Within r²SCAN, SrIr₂Ge₂ (P4/nmm, #129) is found to have a cell volume per atom of 19 A^3/atom. Within GGA-PBE, Ti₂AlB₆ (P6/mmm, #191) is found to have a cell volume per atom of 8 A^3/atom. Within r²SCAN, GeB₄O₇ (P1, #1) is found to have a cell volume per atom of 8 A^3/atom. Measurements on Ca3PN (Pm-3m) find a volume of 21.16 Å³/atom (diffraction). Within r2SCAN+rVV10, Ca3PN (Pm-3m) is found to have a cell volume per atom of 21 A^3/atom. Measurements on ThSe2 (Pnma) find a volume of 25.41 Å³/atom (diffraction). Within r2SCAN+rVV10, thorium diselenide (ThSe₂) (Pnma, #62) is found to have a cell volume per atom of 25 A^3/atom. Within r²SCAN, TlBiHf2O6 (Pmc21) is found to have a cell volume per atom of 14 A^3/atom. Na2Mn5O10 (C2/m) was studied in r2SCAN+U, where its cell volume per atom equals 11 A^3/atom. LaMnB₄C (Cmmm, #65) was studied in r²SCAN, where its cell volume per atom equals 11 A^3/atom. Within r2SCAN+rVV10, Li₂PtS₃ (P3̄1m, #162) is found to have a cell volume per atom of 16 A^3/atom. Within HSE, LaAlTeO₆ (P312, #149) is found to have a cell volume per atom of 13 A^3/atom. BiGaO₃ (R3c, #161) was studied in r2SCAN+rVV10, where its cell volume per atom equals 12 A^3/atom. Dy₃Te₂S₃ (C2/m, #12) was studied in r²SCAN, where its cell volume per atom equals 28 A^3/atom. Within r2SCAN+rVV10, CuGe (P6₃/mmc, #194) is found to have a cell volume per atom of 15 A^3/atom. Within r2SCAN+rVV10, KCaBi (P6̄2m, #189) is found to have a cell volume per atom of 37 A^3/atom. Within r2SCAN+D4, N₃S₄Br (Cmcm, #63) is found to have a cell volume per atom of 22 A^3/atom. Within r²SCAN, Li₂Pd(CO₃)₂ (P1̄, #2) (nonmagnetic calculation) is found to have a cell volume per atom of 11 A^3/atom. LaVON₂ (Pma2, #28) was studied in r2SCAN+D4, where its cell volume per atom equals 12 A^3/atom. In the lab, CuBr (P63mc) shows a volume of 23.77 Å³/atom (diffraction). beta-CuBr (P63mc) was studied in r2SCAN+rVV10, where its cell volume per atom equals 22 A^3/atom. LiBeF3 (I41/a) was studied in r2SCAN0, where its cell volume per atom equals 8 A^3/atom. Within BEEF-vdW, Ni3Si (Pm-3m) is found to have a cell volume per atom of 11 A^3/atom. Within r2SCAN+U, BaFeSi₂O₆ (P4/m, #83) is found to have a cell volume per atom of 15 A^3/atom. YIrPb (P6̄2m, #189) was studied in r²SCAN, where its cell volume per atom equals 22 A^3/atom. Within GGA-PBE, Tm₂WOs₃ (P6₃/mmc, #194) (nonmagnetic calculation) is found to have a cell volume per atom of 18 A^3/atom. Within r2SCAN+rVV10, TlAuTe2 (Cmcm) (no spin) is found to have a cell volume per atom of 31 A^3/atom. TiNbOsB2 (Pnnm) was studied in r²SCAN, where its cell volume per atom equals 12 A^3/atom. Y₄C₂Cl₅ (Immm, #71) was studied in r2SCAN+rVV10, where its cell volume per atom equals 21 A^3/atom. chlorogermane (GeH₃Cl) (Cmc2₁, #36) was studied in r2SCAN+D4, where its cell volume per atom equals 16 A^3/atom. NaTaS3 (Cmcm) was studied in rev-vdW-DF2, where its cell volume per atom equals 19 A^3/atom. Within HSEsol, Cu₂Mg₂Se₂S (P3̄m1, #164) (nonmagnetic calculation) is found to have a cell volume per atom of 18 A^3/atom. As measured, PbSe (Fm-3m) has a volume of 28.67 Å³/atom (298 K, diffraction). Within r2SCAN+rVV10, lead selenide (PbSe) (P6₃/mmc, #194) is found to have a cell volume per atom of 29 A^3/atom. Fe₅Si₂P (I4/mcm, #140) was studied in r²SCAN, where its cell volume per atom equals 12 A^3/atom. LaLuS₃ (Pnma, #62) was studied in r2SCAN+rVV10, where its cell volume per atom equals 23 A^3/atom.